crystal; space group; system; theory; remark; result; lab value
InAsS4; #82; Zn_In defect, on 1 of 5 sublattice sites; DD-RSH-CAM; doubtful: the cells may be in different spin or electronic states, so their differences needn't come from the stated change; "calculated largest energy gap near the Fermi level 2.983 eV; calculated HOMO-LUMO gap 0.000 eV; net spin magnetization integrated over the cell 0.500 Bohr magnetons; maximum atom-resolved spin moment 0.044 Bohr magnetons"; -
Sc2Pt5Zn; #55; (100) facet, 8.3 Å thick film; DFT-PBEsol; -; E_surf 2.23 J/m2; -
RuCu2Al3; P4/mmm; neutral Al vacancy (8-fold site), 24-atom cell, from the pure elements; r²SCAN+SOC; -; defect formation enthalpy ΔHf 1.52 eV; -
MnFe5PtPd; Amm2; Ni substituting for Pt, 1 in 4; DFT-r2SCAN; -; "density of electronic states g(E) within roughly 0.4 eV on either side of the Fermi level 0.625 states/eV per atom; spin polarisation of the electronic states near the Fermi level -55.21 %; net spin magnetization integrated over the cell 77.05 Bohr magnetons; maximum atom-resolved spin moment 3.798 Bohr magnetons"; -
Ir2Ni; I4/mmm; (101) surface, 10.4 Å film; DFT-PBEsol; -; E_surf 2.97 J/m2; -
SiGeS2Se2; #4; -; r²SCAN+D3(BJ); doubtful; hole effective mass mh* harmonically averaged over directions 2.194 m_0; -
La6Co2N; C2/m; (110) surface, 7.5 Å film; DFT-PBEsol; -; workfunction 2.63 eV; -
CeAgGe; P63mc; -; DFT-PBEsol; -; maximum atom-resolved spin moment 0.786 Bohr magnetons; ordered moment 1.6 μB (for Ce, neutron powder diffraction)
CoBr2; #164; free-standing 2D crystal, 4-layer; rVV10; -; VBM depth below vacuum 6.17 eV; -
W2VSnS8; Imm2; -; DFT (LDA); -; magnetic moment 0.07 μB/atom; -
BaMgO2; #152; -; SevenNet-0 (machine-learned potential); -; V/N 17.7 A^3/atom; -
HfTi4N4; #87; (001) facet, 8.4 Å thick film; rev-vdW-DF2; -; workfunction 3.11 eV; -
Hg2Zn2S3Te; P3m1; -; DFT-PBEsol; -; frequency of the lowest Γ-point optical mode (negative values denote imaginary frequencies) 13.84 cm^-1; -
Fe5Co2Rh; #139; -; DFT-r2SCAN; -; bulk elastic modulus 205 GPa; -
LaPdIn4Ga2; #123; Mg_In defect, on 1 of 16 sublattice sites; rev-vdW-DF2; doubtful: it includes the strain energy of another functional's geometry; ΔE_sub -0.41 eV; -
HfMn2P2; #139; -; PET-OMat-S (machine-learned potential); -; V/N 13.1 A^3/atom; -